Computed values

According to HSE06 hybrid DFT, MgCd4Te5 (space group R3m) (+0.75% uniaxial strain along [1-100]) has a volume of 35.1 Å^3/atom.

At the r2SCAN meta-GGA level, SnAg$_4$Cu (space group C2/m, monoclinic) shows a DOS within ~0.2 eV of E$_F$ of 0.259 states/eV per atom.

According to mTASK, AlCs$_2$Cl$_5$ (space group P4/mmm, tetragonal) (remark: doubtful) has an orientationally averaged effective hole mass (harmonic average) of 2.779 m_e.

According to BEEF-vdW, BiMgO$_3$ (space group R$\bar{3}$, rhombohedral) (-2% biaxial strain in the (10-10) plane) has a strain energy of 8.061 meV atom⁻¹ and a mean biaxial stress (tension positive) of -4.389 GPa.

At the DFT (PBEsol) level, Al$_2$ZnZr (space group P4/mmm, tetragonal) shows a DOS within ~0.4 eV of E$_F$ of 0.257 states/eV per atom.

At the PBEsol+DMFT level, InCoNiSc (space group F$\bar{4}$3m, cubic) shows a calculated energy band gap of 0.00 eV.

According to HSE03+SOC, CoIrRuNb (space group Pmmm, orthorhombic) (-1.6% biaxial strain in the (001) plane) has a DOS within ~0.2 eV of E$_F$ of 0.517 states/eV per atom, a mean Fermi velocity ⟨v$_F$⟩ of 5.406 10⁵ m/s, a strain energy of 11.83 meV atom⁻¹ and a mean biaxial stress (tension positive) of -8.911 GPa.

According to AK13, Ga$_2$ZnS$_2$Te$_2$ (space group C2, monoclinic) has a mean clamped-ion dielectric constant of 6.306 and a n$_{avg}$ (long-wavelength limit, mean over directions) of 2.511.

At the r2SCAN meta-GGA level, CaCdSi2N4 (space group I-4) shows a mass per unit volume of 4.600 g/cm³, a ⟨d$_{NN}$⟩ of 1.896 angstrom, a cell parameter a of 5.007 angstrom, a c of 7.623 angstrom and an average distance from the Cd site to its 4 nearest neighbors of 2.329 angstrom.

According to DFT-LDA, Ga$_2$Cd$_6$N (space group Fm$\bar{3}$m, cubic) (on the lattice of Mg6Ga2N) has a DOS within ~0.2 eV of E$_F$ of 0.334 states/eV per atom.

According to DFT (PBEsol), AlGa$_3$BN$_5$ (space group R3m, rhombohedral) has a static ε$_r$ of 12.8.

According to HSE06 hybrid DFT, Sn$_3$Ge$_2$SiN$_8$ (space group R3m, rhombohedral) has an electron effective mass of 0.24 m_e.

At the SG4 level, Sc$_2$YLa$_5$O$_{12}$ (space group P1, triclinic) (remark: doubtful) shows an orientationally averaged effective hole mass (harmonic average) of 3.712 m_e.

According to PET-OMat-S (machine-learned potential), In$_3$AlAs$_2$Bi$_2$ (space group P3m1, trigonal) has a volume of 33.0 Å^3/atom.

At the optPBE-vdW level, SnAu (space group P2$_1$/m, monoclinic) shows a volume of 23.4 Å^3/atom. Measurements on SnAu (P63/mmc) find a volume of 22.35 Å³/atom (diffraction).

At the DD-RSH-CAM level, Mg6HfO8 (space group Fm-3m) shows a calculated min. direct gap of 8.177 eV.

At the PET-MAD-S 1.6 (machine-learned potential) level, ZrHfB$_4$ (space group Pmma, orthorhombic) (2 + 2 superlattice) shows a bulk elastic modulus of 193 GPa.

At the DFT (PBEsol) level, Co$_5$Rh$_4$Ru (space group P4/mmm, tetragonal) (remark: doubtful: it relaxed to a cell whose proportions differ from the given one's by over 8%) shows a lowest optical phonon frequency at Γ (imaginary shown as negative) of 80.17 cm-1.

According to r²SCAN+rVV10, BiSbO$_4$ (space group I4$_1$/a, tetragonal) has a volume of 13.5 Å^3/atom. As measured, BiSbO4 (C2/c) has a volume of 12.86 Å³/atom (293 K, diffraction).

According to PET-OMat-S (machine-learned potential), PtBi$_3$In$_6$ (space group Cm, monoclinic) (remark: doubtful: it relaxed to a cell whose proportions differ from the given one's by over 8%) has a G$_{VRH}$ of 9.09 GPa, an E$_{Hill}$ of 24.87 GPa, a highest Gamma-point phonon wavenumber of the calculated cell of 151.6 cm-1, an energy of mixing ΔE$_{mix}$ (reference states: In$_3$Bi$_2$ and In$_3$Pt$_2$, both in space group P$\bar{3}$m1) of 12.92 meV atom⁻¹, a ν$_H$ of 0.367 and an isotropic aggregate V$_P$ of 2.305 km/s.

According to r²SCAN+D3(BJ), white P (space group P$\bar{1}$, triclinic) (at 1.5 GPa) has a lowest optical phonon frequency at Γ (imaginary shown as negative) of 26.98 cm-1.

At the vdW-DF-cx level, PdPtAgGa (space group I4/mmm) (+2% biaxial strain in the (001) plane) shows a DOS within ~0.2 eV of E$_F$ of 0.308 states/eV per atom.

At the HSE06 hybrid DFT level, ZnNi$_6$W (space group P4/mmm, tetragonal) (-1% biaxial strain in the (001) plane) (remark: without LO-TO splitting) shows a highest optical phonon frequency at Γ of 285 cm-1.

At the DFT (PBEsol) level, SrSbS2Cl (space group C2/m) shows a Θ$_D$ (elastic) of 197.1 K and an orientationally averaged effective hole mass (harmonic average) of 3.167 m_e.

According to r2SCAN meta-GGA, AuNaRb$_3$ICl$_2$ (space group Pm, monoclinic) (+0.75% shear strain between [100] and [010]) (remark: without LO-TO splitting) has a highest optical phonon frequency at Γ of 151 cm-1.

At the TM level, ZrTiMo2Si4 (space group Pm) shows a DOS within ~0.2 eV of E$_F$ of 0.525 states/eV per atom.

At the r2SCAN meta-GGA level, Mn$_3$BeTe$_4$ (space group P3m1, trigonal) (remark: not the ground state) shows an E$_f$ of -0.48 eV per atom.

According to HSE06 hybrid DFT, WSi$_2$C$_3$ (space group P6$_3$mc, hexagonal) has a volume of 11.1 Å^3/atom.

According to r2SCAN meta-GGA, Ga$_3$PSb$_2$ (space group P3m1, trigonal) (at 2 GPa) has a volumetric change of -3.037 %.

According to mBEEF, CuAgTiHf (space group P4mm, tetragonal) has a DOS within ~0.2 eV of E$_F$ of 0.559 states/eV per atom and a mean Fermi velocity ⟨v$_F$⟩ of 4.162 10⁵ m/s.

At the vdW-DF-C09 level, LuNaPo$_2$ (space group R$\bar{3}$m, rhombohedral) (+2.4% uniaxial strain along [11-20]) shows a volume of 32.3 Å^3/atom.

At the PET-OMAD-S+D3(BJ) (machine-learned potential) level, KLi2Sb (space group Pmmn) (remark: without LO-TO splitting) shows a highest optical phonon frequency at Γ of 412 cm-1.